Calculated properties

| crystal | symmetry | case | theory | remark | result | experimental value |
|---|---|---|---|---|---|---|
| La₂Ni₃MnPb₄ | P-4m2, tetragonal | - | HSE | not the ground state | net magnetization 0.42 Bohr magnetons per atom | - |
| RbMnP | P4/nmm | - | rev-vdW-DF2 | - | net magnetization 0.00 Bohr magnetons per atom | - |
| Li₂NiIn | F-43m, cubic | - | PET-OMat-S (machine-learned potential) | - | formation enthalpy -0.23 eV per atom | - |
| ludlockite PbFe₄As₁₀O₂₂ | - | under biaxial strain of +1% in the (001) plane | r²SCAN | not the ground state | net magnetization 0.54 Bohr magnetons per atom | - |
| Sc₂InS | R3m, rhombohedral | - | HSE | doubtful: it includes the strain energy of another functional's geometry | formation enthalpy -1.25 eV per atom | - |
| monoclinic AlNbO₄ | C2/m, monoclinic | strained +1.5% in shear between [100] and [010] | r²SCAN | - | energy relative to the unstrained structure 0.528 meV per atom; τ_shear 0.960 GPa | - |
| C₁₀H₁₅N₃O₈ | P1, triclinic | - | PET-OMat-S+D3(BJ) (machine-learned potential) | - | average volume per atom 8.7 Å³/atom | volume = 8.78 Å³/atom (291 K, diffraction) |
| double perovskite Ba₂MoNiO₆ | - | - | HSE | not the ground state | highest spin magnetic moment among all atomic sites 1.744 μB | ordered moment = 2.04 μB (for Ni, neutron powder diffraction) |
| BaO | Pm-3m, cubic | in the unit cell of SrO | AK13 | - | calculated band gap 2.34 eV | unstrained BaO (rocksalt, Fm-3m): band gap = 4.0 eV |
| LaNi₂S₄ | I4₁/a, tetragonal | non-spin-polarized | HSE | doubtful: it relaxed to a cell whose proportions differ from the given one's by over 8% | energy with respect to the ferromagnetically initialized state 73.09 meV per Ni atom | - |
| Sn₂GeC | P-6m2, hexagonal | - | PET-OMAD-S (machine-learned potential) | without LO-TO splitting | top zone-centre optical mode 782 1/cm | - |
| InGaAl₅As₇ | R3m, rhombohedral | - | r2SCAN+SOC | - | average electron effective mass 0.12 mₑ | - |
| HgN₃ | P2₁/c, monoclinic | at 0.5 GPa | r2SCAN+D4 | - | calculated band gap 2.64 eV | - |
| Cs2MnF5 | P4/mmm | +1.5% biaxial strain in the (001) plane | r²SCAN | not the ground state | net magnetization 0.50 Bohr magnetons per atom | - |
| Li₂InNiF₈ | Cmmm, orthorhombic | at 3 GPa | r²SCAN | - | average volume per atom 10.6 Å³/atom | - |
| Sr₂CuO₂Cl₂ | I4/mmm, tetragonal | [110] axis strained uniaxially by +3% | PET-OMat-S (machine-learned potential) | - | energy relative to the unstrained structure 6.369 meV per atom; applied uniaxial stress (σ > 0 for tension) 3.677 GPa | - |
| demicheleite-(Cl) (BiSCl) | - | - | r2SCAN+D4 | - | hole effective mass (harmonic mean over directions) 0.818 mₑ | - |
| TiSiO₄ | Cmmm, orthorhombic | - | GW (G0W0@r2SCAN) | - | calculated band gap 3.03 eV | - |
| Ca₂OPo | P4/nmm, tetragonal | - | mBJ | - | hole effective mass (harmonic mean over directions) 0.765 mₑ | - |
| Ca2ZrSnS6 | P21/c | -0.8% biaxial strain in the (001) plane | r²SCAN | - | average electron effective mass 0.54 mₑ | - |
| VPt4Si5 | P3m1 | +0.8% biaxial strain in the (0001) plane | r²SCAN | - | average volume per atom 16.3 Å³/atom | - |
| InSb4S7 | P-3m1 | - | PET-OMat-S (machine-learned potential) | doubtful: it includes the strain energy of another functional's geometry | formation enthalpy -0.24 eV per atom | - |
| Ta₂In₂C | R-3m, rhombohedral | - | AM05 | - | density of states N(E) averaged over approximately E_F ± 0.2 eV 0.383 states/eV per atom | - |
| La₃LuCo₄Sn₂ | Amm2, orthorhombic | at 3 GPa | BEEF-vdW | - | density of states N(E) averaged over approximately E_F ± 0.2 eV 0.945 states/eV per atom; spin polarisation in the vicinity of the Fermi level -20.46 %; highest spin magnetic moment among all atomic sites 0.686 μB | - |
| C₃₀H₂₀ | P-1, triclinic | at 1 GPa | r2SCAN+D3(BJ) | - | calculated direct band gap 1.556 eV | - |
| Na₂ZnSiTe₄ | I-4, tetragonal | at 2 GPa | TASK | - | hole effective mass (harmonic mean over directions) 0.484 mₑ | - |
| Mg₂FePtO₆ | R-3, rhombohedral | - | SevenNet-0 (machine-learned potential) | - | average volume per atom 11.0 Å³/atom | - |
| monoclinic PdSe₂ | - | - | LDA (VWN) | doubtful: it includes the strain energy of another functional's geometry | energy difference ΔE with respect to the octahedral 1T phase 31.67 meV per atom | - |
| RbRhSe₂ | R-3m, rhombohedral | - | PBE0 | - | calculated band gap 2.34 eV | - |
| CaCdSn | P6₃/mmc, hexagonal | - | GGA-PBEsol | - | lowest optical-branch frequency at the BZ center (negative for an imaginary mode) -87.17 1/cm | - |
| Cs₂CaMn₂Te₄ | C2/m, monoclinic | (010)-plane biaxial strain: +2.4%, cell clamped out of plane | PBEsol+DMFT | - | long-time d-shell moment in the paramagnet (maximum over sites) 4.803 μB; instantaneous d-shell moment (maximum over sites) 4.824 μB | - |
| CsZn₂I₅ | C2, monoclinic | - | GAM | - | average volume per atom 46.6 Å³/atom | - |